Computed values

When tetragonal Sc8Zr2ZnHg (I4/mmm, tetragonal) (+1% [110] uniaxial strain) is calculated with PBEsol (remark: without LO-TO splitting), the highest optical phonon frequency at Γ is 223 cm^-1.

We ran r2SCAN+D3(BJ) on orthorhombic TeSe3O8 (Ama2, orthorhombic) (-1% [010] uniaxial strain) (remark: without LO-TO splitting) and found that its highest optical phonon frequency at Γ is 910 cm^-1.

When rhombohedral CdZn2In2O6 (R3m, rhombohedral) is calculated with MACE-MPA-0 (machine-learned potential) (remark: without LO-TO splitting), the highest optical phonon frequency at Γ is 624 cm^-1.

We ran LDA on MgAuIn (F-43m) (remark: without LO-TO splitting) and found that its highest optical phonon frequency at Γ is 214 cm^-1.

As measured, unstrained As2Te3 (alpha, monoclinic, C2/m) has a highest zone-centre phonon of 200 cm⁻¹ (powder, 300 K, Raman spectroscopy). When monoclinic arsenic(III) telluride (-4.5% strain along the [001] axis, no transverse cell relaxation) is calculated with rVV10 (remark: without LO-TO splitting), the highest optical phonon frequency at Γ is 182 cm^-1.

When rhombohedral Ga5N2As3 (R3m, rhombohedral) is calculated with r2SCAN (remark: without LO-TO splitting), the highest optical phonon frequency at Γ is 599 cm^-1.

We ran PBEsol on rhombohedral In5N2As2Sb (R3m, rhombohedral) (remark: without LO-TO splitting) and found that its highest optical phonon frequency at Γ is 503 cm^-1.

We ran PET-MAD-S 1.6 (machine-learned potential) on cubic Ra2LaMoO6 (Fm-3m, cubic) (remark: without LO-TO splitting) and found that its highest optical phonon frequency at Γ is 1180 cm^-1.